Compound, Symmetry, Method, Remark, Result, experiment
Ba3ONBr, P3m1, r²SCAN+rVV10 with independent particles and r²SCAN+rVV10's gap, -, electronic permittivity by independent particles 5.09; spread of the onset of absorption between polarisations 0.32 eV, -
LaPdBi2, P4/nmm, DFT (r2SCAN), -, volume 27.6 Å³ per atom, -
A15 Zr3Hg, -, DFT-PBEsol, -, volume 21.0 Å³ per atom, volume = 21.48 Å³/atom (diffraction)
trigonal Br2 Pb2 S1, "P-3m1, no. 164", r²SCAN+rVV10, without LO-TO splitting, highest zone-center phonon frequency 218 cm⁻¹, -